## LaAg2GeSi (space group #107), +2.4% biaxial strain in (001), no Poisson relaxation
SevenNet-0 (machine-learned potential) results
lowest zone-center optical phonon frequency (negative if imaginary): 58.51 cm-1

## SrAl3Si (space group I4mm)
HISS results
computed bandgap: 0.00 eV

## Ca2SeS2 (space group #12)
DFT-r2SCAN results
Ca-site bond length averaged over the 9 nearest neighbours: 3.075 Å

## PtCu3 (space group Pm-3m), +1% uniaxial strain along [110]
MEAM (force field) results
lowest zone-center optical phonon frequency (negative if imaginary): 105.0 cm-1

## Mg2Cd2HgSe5 (space group Imm2)
CAM-B3LYP+SOC results
computed minimum direct band gap: 4.167 eV

## Sr2SeTe (space group #123)
SG4 results
V/N: 33.1 Å³ per atom

## InNiVBr6 (space group #149)
DFT-HSE06 results
remark: not the ground state
computed bandgap: 0.00 eV

## Ca4BiTeSBr (space group #119)
DFT-HSE06 results
computed bandgap: 1.90 eV

## Pt2Ge3SeTe4 (space group #44)
PET-OMat-S (machine-learned potential) results
V/N: 23.6 Å³ per atom

## Ca2AuBi (space group #225)
PET-OMAD-S (machine-learned potential) results
ΔHf: -0.83 eV/atom

## TaMoVCrC2 (space group P4mm)
DFT-r2SCAN results
remark: without LO-TO splitting
ω_max(Γ): 704 cm-1

## TiTaC (space group #160)
DFT-PBEsol results
lowest zone-center optical phonon frequency (negative if imaginary): 204.5 cm-1

## ScV2N2 (space group #71)
MACE-MPA-0 (machine-learned potential) results
lowest zone-center optical phonon frequency (negative if imaginary): 156.2 cm-1

## YNiSi2 (space group #38)
PET-OMat-S (machine-learned potential) results
remark: without LO-TO splitting
ω_max(Γ): 540 cm-1

## Cs2NiF6 (space group #225)
DFT-r2SCAN results
computed bandgap: 2.36 eV

## Pb2SnS3 (space group P21/m)
DFT-r2SCAN results
remark: doubtful: the gap is so narrow that the bands may be crossed or inverted
computed minimum direct band gap: 0.060 eV

## CrFeSe2 (space group #115)
LDA+SOC results
remark: not the ground state
density of electronic states g(E) within roughly 0.2 eV on either side of the Fermi level: 0.605 states/eV per atom
largest local magnetic moment (spin contribution): 1.598 μ_B
maximum on-site orbital magnetic moment (absolute value): 0.057 μ_B

## LiIn2SbTe2 (space group #119), under biaxial strain of -0.75% in the (110) plane
DFT-HSE06 results
lowest zone-center optical phonon frequency (negative if imaginary): 41.15 cm-1

## Ga7P2As4Sb (space group #160)
DFT-r2SCAN results
ΔHf: -0.41 eV/atom

## SrWF6 (space group #149)
SCAN+rVV10 results
V/N: 16.3 Å³ per atom

## Mg3HgTe4 (space group P-43m), at 4 GPa
DFT-r2SCAN results
V/N: 31.3 Å³ per atom

## ZnIn3SbTe4 (space group #1)
HSEsol results
computed minimum direct band gap: 1.373 eV

## Pt2PdGa (space group #123)
TM results
V/N: 14.6 Å³ per atom

## Ba2BiTaO6 (space group #12), under biaxial strain of +2% in the (100) plane
DFT-HSE06 results
computed minimum direct band gap: 3.532 eV
experiment: Ba2BiTaO6 (R-3): band gap = 3.2 eV (film, 40 nm, optical absorption)